First-principles data

With Boltzmann equation in r2SCAN, we obtain for aluminum tin oxide (Al$_2$SnO$_5$) in No. 10 (temperature: 300, grain: 1) a κ$_l$,avg (300 K, phonon BTE, r2SCAN) of 25.67 W m-1 K-1, a lowest directional κ$_L$ at 300 K (r2SCAN, phonon BTE) of 14.87 W m-1 K-1, a lattice thermal conductivity anisotropy ratio κ$_{max}$/κ$_{min}$ at 300 K (BTE, r2SCAN) of 2.71, an average phonon broadening relative to mode frequency at 300 K from the BTE with the r2SCAN functional of 0.88 %, a relative coherence contribution to the lattice thermal conductivity at 300 K (BTE, r2SCAN) of 0.71 % and an average lattice thermal conductivity at 300 K for a grain size of 1 nm (BTE, r2SCAN) of 1.62 W m-1 K-1. With HSE06, we obtain for Ge$_3$P$_4$ in No. 215 a magnetization M of 0.00 Bohr magnetons per atom. With r2SCAN+rVV10, we obtain for Y$_2$Sn$_2$O$_5$S$_2$ in No. 139 a shear modulus G of 56 GPa and a Young's modulus (Y) of 148 GPa. Calculations on the Co-Pt compound Co$_5$Pt in No. 166 with r2SCAN yield a ΔE$_f$ of -0.04 eV per atom. Calculations on Ti$_3$B$_2$C$_2$ in No. 166 with r2SCAN yield a r2SCAN electron-phonon resistivity at 300 K in the lowest-resistivity direction of 8.93 uOhm cm, a maximum-to-minimum directional resistivity ratio from the r²SCAN functional of 1.04, a Ziman resistivity ρ$_e$-ph at T = 77 K (r²SCAN) of 0.26 uOhm cm, a temperature coefficient of the phonon-limited resistivity at 300 K in r2SCAN of 0.558 % per K, a τ$_{Drude}$ (300 K, r2SCAN) of 36.6 fs and a Drude plasma frequency calculated with r2SCAN of 3.82 eV. With a learned potential, at 300 K with vibrations, on a structure that the potential relaxed and DFT didn't, we obtain for Y$_8$BP$_6$ in No. 225 a mean atomic volume at T = 300 K from a machine-learned force field with lattice vibrations of 23.86 Å^3/atom. Calculations on Ti2Te in P4/nmm with r2SCAN+D4 (remark: the magnetic order is undecided) yield a maximum on-site magnetic moment of 0.36 μ_B, a magnetization of 0.00 T, an absolute spin polarisation at the Fermi level of 0.00 % and an energy gain of the FM state over the most stable alternative spin configuration of -4 meV per magnetic atom. With G0W0@r2SCAN, we obtain for Ba2Ti6O in P-3m1 (start: r²SCAN) an inelastic lifetime τ of 2 eV electrons in the G0W0 approximation of 3.1 fs, an electron IMFP at 2 eV (G0W0) of 0.4 nm, an inelastic lifetime τ of 2 eV holes in the G0W0 approximation of 1.4 fs, an inelastic mean free path (IMFP) of 2 eV holes from G₀W₀ of 0.3 nm and an electron IMFP at 5 eV (G0W0) of 0.2 nm. Calculations on SrAl$_2$GeO$_6$ in No. 14 with G0W0 with spin-orbit coupling yield a theoretical energy gap of 6.83 eV. Calculations on MgSnAsP in No. 33 with r2SCAN yield a mass per unit volume of 3.93 g/cm3, a ΔE vs. competing phases of 7 meV atom⁻¹ and a cohesive energy of the solid of 3.21 eV per atom. With r2SCAN+U, we obtain for the (10$\bar{1}$) surface of KCuO$_2$ (potassium cuprate(III)) in No. 12 (remark: perhaps lowered by a distortion) a surface energy per unit area of 0.29 J m-2. Calculations on MgGaTeI$_2$ in No. 160 with r2SCAN+rVV10 yield a K$_0$ of 21 GPa. Calculations on Ga4Hf3Ge2O16 in C2/m with r2SCAN yield a cell volume per atom of 11.3 Å^3/atom. Calculations on Sr2MgF6 in P-3m1 with r2SCAN0 yield a magnetization M of 0.00 Bohr magnetons per atom. Calculations on NbGeSb in No. 129 with vdW-DF-cx yield a ΔE$_f$ of -0.39 eV per atom. Calculations on Hf$_2$OS$_3$ in No. 11 (carriers: electrons) with HSE06 (remark: or more) yield an effective mass m* of electrons along the axis of largest mass from the HSE06 hybrid functional of 50 m_0. Calculations on Li2TiMoO6 in R3, #146 with r2SCANh (remark: without LO-TO splitting) yield a highest-frequency Γ mode without LO–TO splitting of 853 cm-1. Calculations on BeB$_2$O$_4$ in No. 11 with r2SCAN yield a theoretical direct band gap of 8.18 eV. Calculations on the (100) surface of In-Sn compound InSn in No. 123 with r2SCAN+rVV10 yield an electron work function of 4.07 eV. Calculations on lanthanum iron iridium antimonide (LaFe$_3$IrSb$_{12}$) in No. 148 with r2SCAN yield a ΔE$_f$ of -0.24 eV per atom. Calculations on CrTaO4 in P2/m with r2SCAN+U yield a shear modulus G of 67 GPa and a Young's modulus (Y) of 177 GPa. In experiments on CrTaO4 (alloy, P42/mnm), the shear modulus is 107 GPa and the Young's modulus is 268 GPa. With r2SCAN, we obtain for ThPt$_2$B$_2$C in No. 139 a ΔE$_f$ of -0.71 eV per atom. With r2SCAN+rVV10, we obtain for the Ag$_3$Sn$_2$Ge$_3$P$_6$ (211) surface in No. 217 (remark: may be polar) a surface energy per unit area of 1.00 J m-2. With r2SCAN, we obtain for MnB$_4$ (manganese tetraboride) in No. 71 a shear modulus G of 257 GPa and a Young's modulus (Y) of 593 GPa.